With LDA (VWN), we obtain for MgCd2S3 (space group P-3m1, trigonal) (+4.5% (0001) biaxial strain, out-of-plane dimension fixed) a computed E_gap of 0.6 eV.

Calculations on wurtzite CdTe (+1% strain along the [0001] axis, no transverse cell relaxation) with SCAN yield a computed E_gap of 1.0 eV. As measured, CdTe (P63mc) has a band gap of 1.47 eV (film, UV-Vis absorption).

Calculations on In4TeN3 (space group Pm-3m, cubic) with WC (remark: doubtful: it includes the strain energy of another functional's geometry) yield an enthalpy of mixing ΔH_mix from the Fm-3m end members InTe and InN of 767.7 meV atom⁻¹.

With DFT (r2SCAN), we obtain for ordered In0.25Ga0.75Sb0.5As0.5 (space group R3m, rhombohedral) a ρ_calc of 5.464 g/cm^3, an average nearest-neighbor distance of 2.532 angstrom, a length of lattice vector a of 4.255 angstrom, a length of lattice vector c of 41.71 angstrom and a mean bond length between the Sb site and its 4 nearest neighbours of 2.654 angstrom.

Calculations on AlP (space group P4_2/mnm, tetragonal) with PET-MAD-S 1.6 (machine-learned potential) yield a mean atomic volume of 22 Å3/atom.

Calculations on Cu2CaSiS3Se (space group Cm, monoclinic) with GW (G₀W₀@PBEsol) yield a computed minimum direct band gap of 2.544 eV.

Calculations on ZnAs (space group Pbca) (at 16 GPa) with DFT (r2SCAN) (remark: doubtful) yield a computed minimum direct band gap of 1.522 eV.

With PET-OMAD-S (machine-learned potential), we obtain for In3GaAl2N6 (space group P3m1, trigonal) ((0001) in-plane biaxial strain of -1.2%) a mean atomic volume of 13 Å3/atom.

With SevenNet-0+D3(BJ) (machine-learned potential), we obtain for Mg2MnHgTe4 (space group P3m1) (remark: not the ground state) a formation energy per atom of -0.4 eV per atom.

Calculations on In2GaBSb2P2 (space group Pmm2, orthorhombic) with PET-OMAD-S (machine-learned potential) yield a softest optical mode frequency at q = 0 (negative if unstable) of 44.05 1/cm.

Calculations on TiW3S6Te2 (space group P3m1, trigonal) with HSE06+D3(BJ) yield a mean atomic volume of 19 Å3/atom.

Calculations on ordered Cd0.5Zn0.5Al2O4 (space group R3m, rhombohedral) with DFT (PBEsol) yield a mean long-wavelength refractive index of 1.927 and a Δn (n_e − n_o) of 0.045.